DFT results

Within MEAM (force field), 2H-SiC (P63mc) (-2% biaxial strain in the (11-20) plane) (remark: without LO-TO splitting) is found to have a highest-frequency Γ mode without LO–TO splitting of 1271 cm^-1. In the lab, unstrained SiC (3C (zinc blende), F-43m) shows a highest zone-centre phonon of 797.5 cm⁻¹ (292 K, FTIR reflectance).
Within PBE+D3(BJ), WMoS$_{2}$Te$_{2}$ (P$\bar{6}$m2) (remark: without LO-TO splitting) is found to have a highest-frequency Γ mode without LO–TO splitting of 432 cm^-1.
CSi7 (Cm) (-1.5% biaxial strain in the (001) plane) was studied in PET-OMat-S (machine-learned potential), where its strain energy per atom equals 4.720 meV atom⁻¹ and its direction-averaged in-plane stress σ$_{ip}$ (positive for tension) equals -2.993 GPa.
Within SevenNet-l3i5 (machine-learned potential), Mn$_{3}$Ni$_{3}$Sn$_{2}$ (Amm2) ((001) biaxial strain, ε = -1.2%) is found to have an atomic volume of 13.6 Å³/atom.
RbLiTaNbO$_{6}$ (R3) (keeping the KLiTaNbO$_{6}$ lattice) was studied in DFT-PBE, where its theoretical E$_{gap}$ equals 2.55 eV.
Within DFT-r2SCAN, LuBa2Cu3O6 (P4/mmm) (-1.6% biaxial strain in the (001) plane) is found to have a theoretical E$_{gap}$ of 0.00 eV.
CuPt-ordered In$_{0.5}$Ga$_{0.5}$P (R3m) (uniaxial [0001] strain of +0.5%) was studied in GFN1-xTB (tight binding), where its atomic volume equals 24.2 Å³/atom.
matlockite-type SrFBr (P4/nmm) was studied in rev-vdW-DF2, where its atomic volume equals 21.9 Å³/atom.